rhombohedral InGaPAs (R3m, no. 160), (0001) biaxial strain, ε = +2%; PET-OMat-S (machine-learned potential); strain energy: 8.136 meV/atom; mean in-plane stress (negative in compression): 2.500 GPa
tetragonal Cs2Mg2SbBi (P4mm, no. 99); PET-OMat-S (machine-learned potential); single-crystal elastic constant C44: 8.91 GPa
In3As2Sb (P1), +0.75% biaxial strain in the (010) plane; DFT (LDA); average volume per atom: 29.9 Å³/atom
orthorhombic NiGe (Pnma, no. 62); DFT-r2SCAN; density of electronic states g(E) within roughly 0.2 eV on either side of the Fermi level: 0.297 states/eV per atom
trigonal ordered Ga0.5Al0.5N (P3m1, no. 156), in the unit cell of InAlN2; SCAN; computed energy band gap: 2.11 eV
cubic perovskite BaTiO3, -0.8% uniaxial deformation along [110]; DFT-PBE (remark: without LO-TO splitting); highest optical phonon frequency at Γ: 460 1/cm [experiment: unstrained BaTiO3 (P4mm): highest zone-centre phonon = 515 cm⁻¹ (single crystal, Raman)]
monoclinic Ba3Cd2Sb4 (C2/m, no. 12); DFT-PBE; average volume per atom: 36.0 Å³/atom [experiment: volume = 34.31 Å³/atom (120 K, diffraction)]
orthorhombic CrZn3As2Cl2 (Cmm2, no. 35); PW91; density of electronic states g(E) within roughly 0.2 eV on either side of the Fermi level: 0.227 states/eV per atom; spin polarisation of the electronic states near the Fermi level: 96.09 %; largest local magnetic moment (spin contribution): 3.697 μ_B
cubic Mn3AlC (Pm-3m, no. 221); r2SCAN+rVV10; magnetic moment: 1.87 μ_B/atom [experiment: saturation moment per atom = 0.726 μB (powder, 77 K, Faraday balance)]
Ag3NbSe4 (P-43m); DFT-HSE06; computed direct gap Eg,dir: 2.554 eV
cubic ThB12 (Fm-3m, no. 225), P = 5 GPa; DFT-PBEsol (remark: without LO-TO splitting); highest optical phonon frequency at Γ: 996 1/cm
Ag2In (P63/mmc), at 2.5 GPa; CHGNet 0.3.0 (machine-learned potential); average volume per atom: 19.2 Å³/atom
orthorhombic GeTaCSn (Pmm2, no. 25); DFT-PBEsol; average volume per atom: 19.2 Å³/atom
ZrSe2, ultrathin sheet; HSEsol; computed direct gap Eg,dir: 1.865 eV
rhombohedral BiAlO3 (R3m, no. 160), +1.5% (0001) biaxial strain, out-of-plane dimension fixed; revPBE; CBM effective mass: 0.33 m_0
tetragonal Sr2TiNbO6 (P4/mmm, no. 123), +4.5% [110]/[001] shear strain; MACE-MPA-0 (machine-learned potential); strain energy: 6.313 meV/atom; shear stress: 3.487 GPa
beta-CoAl; DFT-PBEsol; compression modulus: 194 GPa [experiment: bulk modulus = 162 GPa (CsCl type)]
monoclinic Ga5AlP6 (Cm, no. 8), (001) biaxial strain, ε = -1%; DFT-PBE; directionally averaged hole effective mass (harmonic mean): 0.244 m_0
Pt3PdGeSi3 (Pm), -0.8% biaxial strain in the (001) plane; RPBE; density of electronic states g(E) within roughly 0.2 eV on either side of the Fermi level: 0.275 states/eV per atom
LiFeSbO4 (Pnma); DFT-PBEsol (remark: not the ground state); average volume per atom: 11.8 Å³/atom
Cs2PbSnBr6 (P4/m); RPBE; average volume per atom: 42.5 Å³/atom
trigonal Pb3SeTe2 (P-3m1, no. 164); CHGNet 0.3.0 (machine-learned potential); Voigt–Reuss–Hill shear modulus: 3.06 GPa; isotropic Young's modulus in the Voigt–Reuss–Hill (VRH) scheme: 8.88 GPa; single-crystal elastic constant C11: 35.39 GPa; single-crystal elastic constant C12: 29.52 GPa; single-crystal elastic constant C13: 28.61 GPa; single-crystal elastic constant C33: 34.97 GPa
orthorhombic MnMoO3F2 (Cmcm, no. 63); PBE+U; largest local magnetic moment (spin contribution): 4.660 μ_B
monoclinic MgCdZnO3 (Cm, no. 8), +1.5% (001) biaxial strain, out-of-plane dimension fixed; DFT-PBEsol (remark: doubtful); directionally averaged hole effective mass (harmonic mean): 0.581 m_0
monoclinic ScGaAl2N4 (Cm, no. 8); DFT-HSE06; computed energy band gap: 4.17 eV
mawbyite (H2PbFe2As2O10); DFT (LDA); magnetic moment: 0.35 μ_B/atom
cubic Mo6CoPt (Pm-3, no. 200); DFT-PBEsol; crystal density: 11.70 g cm⁻³; ⟨dNN⟩: 2.484 Å; length of lattice vector a: 4.902 Å; mean bond length between the Co site and its 12 nearest neighbours: 2.729 Å
rhombohedral CsLiClBr (R3m, no. 160); WC; single-crystal elastic constant C44: 12.69 GPa
rhombohedral Sb (R-3m), +2% uniaxial strain along [11-20]; PET-OMAD-S (machine-learned potential); lowest zone-center optical phonon frequency (negative if imaginary): 81.00 1/cm
MoSnSe4, sheet; DFT-PBE; density of electronic states g(E) within roughly 0.2 eV on either side of the Fermi level: 0.587 states/eV per atom
orthorhombic SrCaZr2O6 (Cmmm, no. 65); r2SCAN+rVV10; compression modulus: 162 GPa
FeZn4O5 (P1); PBE+U; length of lattice vector a: 3.302 Å; b: 3.302 Å; lattice parameter c: 26.62 Å